Computed values

| Formula | Symmetry | System | measured | Method | Calculated VBM–CBM gap [eV] |
|---|---|---|---|---|---|
| Nb2WMo | Fm-3m, #225 | (110)-oriented surface, 9.0 Å film | - | hybrid DFT (HSE06) | 0.00 |
| Ba2HgAsSb | P21/m | - | - | HSE12s | 0.71 |
| Hf3N4 | R-3m, #166 | (11-20)-oriented surface, 8.5 Å film | bulk Hf3N4 (I-43d): band gap 2.05 eV (soft X-ray absorption and emission spectroscopy) | HSE12 | 2.00 |
| Fe2Co2Ge | R-3m, #166 | (0001)-oriented surface, 8.2 Å film | - | hybrid DFT (HSE06) | 0.00 |
| TaGa2Al | I4/mmm, #139 | (100)-oriented surface, 7.6 Å film | - | HSE03 | 0.00 |
| Zn2STe | I-42d, #122 | - | ZnS0.5Te0.5 (alloy): band gap 2.36 eV | hybrid DFT (HSE06) | 2.42 |
| HgTlInPbBr4 | Cm | - | - | hybrid DFT (HSE06) | 1.91 |
| CuI | P-3m1, #164 | nanosheet, 3 layers | bulk CuI (sphalerite, F-43m): band gap 2.95 eV (298 K, direct) | HSE06+D3 | 3.08 |
| BaCa3Mg4Bi8 | I4mm, #107 | - | - | DFT (r2SCAN) | 0.00 |
| MgHgZnS3 | Imm2 | (010) surface, 6.0 Å film | - | HSEsol | 2.56 |
| CaFe2SiP | I4mm, #107 | - | - | hybrid DFT (HSE06) | 0.00 |
| YNi4ZnSn2 | R-3m, #166 | - | - | hybrid DFT (HSE06) | 0.00 |
| MnFe3Se4F4 | P3m1, #156 | - | - | hybrid DFT (HSE06) | 0.00 |
| Mg2MnCl6 | C2/m, #12 | - | - | hybrid DFT (HSE06) | 4.87 |
| Sc2TaNbO8 | Immm | - | - | AM05 | 2.12 |
| YAl | - | slab model of the (001) surface, about 11 Å thick, with Ga for the outermost Al | - | hybrid DFT (HSE06) | 0.00 |